DFT results

formula	symmetry	system	theory	remark	result	experimental value
Sc2FeIn4Sn2	I4/mmm	-	MACE-MPA-0 (machine-learned potential)	-	elastic constant C11 90.81 GPa; elastic constant C12 32.79 GPa; elastic constant C13 46.10 GPa; elastic constant C33 125.8 GPa; elastic constant C44 -21.13 GPa	-
Y2CoIr2Rh	C2/m	-	RPA@r2SCAN	-	formation energy -0.69 eV per atom	-
Al7PAs6	R3m	-	LDA	-	electron effective mass 0.38 electron masses	-
Be2Zn3S5	R3m	at 5 GPa	r²SCAN	-	electron effective mass 0.41 electron masses	-
Al2B6N5P3	P3m1	uniaxial strain ε = +2% along [1-100]	TM	-	onset of strong absorption (10 per μm) 3.325 eV; reflectance at 589 nm 23.49 %; refractive index at 589 nm 2.881; extinction coefficient at 589 nm 0.037; refractive index at 193 nm 3.033; extinction coefficient at 193 nm 1.636	-
GaAlBP3	Cm	-	r²SCAN	-	electron effective mass 0.36 electron masses	-
selenium	C222_1	uniaxial strain ∥ [010]: -3%, transverse dimensions constant	LDA	doubtful: it relaxed to a cell whose proportions differ from the given one's by over 8%	calculated band gap 0.15 eV	unstrained Se (grey (trigonal), P3121): band gap = 1.8 eV
Mg4Pt2PdCu	R-3m	-	SOGGA11	-	density of states within about 0.2 eV of the Fermi level 0.343 states/eV per atom	-
IrRu4Ni3	P2/m	-	LDA	-	formation energy 0.13 eV per atom	-
Be2CdZnSe4	I-42m	-	r²SCAN	-	volume 21.2 Å³ per atom	-
Sc4Po3Te	Pm-3m	-	HSE06	-	bulk modulus 63 GPa	-
spinel dilithium molybdate	-	-	PET-OMAD-S (machine-learned potential)	-	bulk modulus 80 GPa	-
In2Al4N5As	P3m1	on the lattice of Ga2Al4N5As	HSE06	-	density of states within about 0.4 eV of the Fermi level 0.057 states/eV per atom	-
MgZnSSe	Pm	(001)-plane biaxial strain: +0.8%	PBEsol	-	lowest optical phonon at the zone centre (negative if imaginary) 60.43 cm⁻¹; mean electronic relative permittivity 5.502; long-wavelength refractive index (mean over directions) 2.346	-
Zr3S3Se2Te	P3m1	(0001)-plane biaxial strain: -1.6%	r2SCAN+D3(BJ)	-	density of states within about 0.2 eV of the Fermi level 0.181 states/eV per atom; energy relative to the unstrained cell 5.151 meV/atom; mean in-plane stress, positive in tension -2.122 GPa	-
CsNa2OCl	P4/mbm	-	LDA	-	highest zone-centre vibration of the computed cell 346.4 cm⁻¹	-
AgTaO3	C2/m	at 6 GPa	HSE06	-	calculated smallest direct gap 3.599 eV	-
AgNCO	R3m	-	AFQMC	-	cohesive energy 4.706 eV/atom	-
VCo3	P6_3/mmc	(0001)-plane biaxial strain: -1.5%	PBEsol	-	volume 10.2 Å³ per atom	unstrained VCo3 (P6/mmm): volume = 11.21 Å³/atom (diffraction)
Y2Co2In	Immm	-	BEEF-vdW	-	volume 20.2 Å³ per atom	-
Hf6PtAl2	P-62m	-	PBEsol	doubtful: two programs disagree under PBEsol	extinction coefficient at 193 nm 2.041	-
FePtNi4	Cmmm	(100)-plane biaxial strain: +1.5%	EAM (force field)	-	volume 11.4 Å³ per atom	-
WSn3S5Se3	Cm	-	optB88-vdW	-	density of states within about 0.4 eV of the Fermi level 0.420 states/eV per atom	-
Sr6CTeCl6	P4/mmm	-	r²SCAN	-	formation energy -1.99 eV per atom	-
Cu6Fe2SnS8	P-4m2	+1.5% biaxial strain in the (001) plane	PET-OMat-S (machine-learned potential)	not the ground state	energy relative to the unstrained cell 2.297 meV/atom; mean in-plane stress, positive in tension 1.315 GPa	-
La2Cu2AlInGa4	Pmm2	(100)-plane biaxial strain: -0.75%	r²SCAN	-	volume 19.7 Å³ per atom	-
Ba5Mg	C2/m	-	r²SCAN	-	volume 57.9 Å³ per atom	-
Ti5Pt4Au	P4/mmm	-	HSE06	-	volume 15.4 Å³ per atom	-
W5VN6	P3m1	-	r²SCAN	-	density 12.68 g/cm³; mean distance to the nearest neighbour 1.955 Å; lattice constant a 2.921 Å; lattice constant c 18.68 Å; mean distance from the V site to its 4 nearest neighbours 1.867 Å	-
BaBi2PdO5	P4/mbm	-	rSCAN	-	onset of strong absorption (10 per μm) 1.912 eV; reflectance at 589 nm 29.84 %; refractive index at 589 nm 3.263; extinction coefficient at 589 nm 0.656; refractive index at 193 nm 1.696; extinction coefficient at 193 nm 1.648	-
Sr2Cu2SnGe3	Amm2	-	optB88-vdW	-	volume 23.3 Å³ per atom	-
Mg2In3	R-3m	-	GAM	-	density of states within about 0.2 eV of the Fermi level 0.381 states/eV per atom	-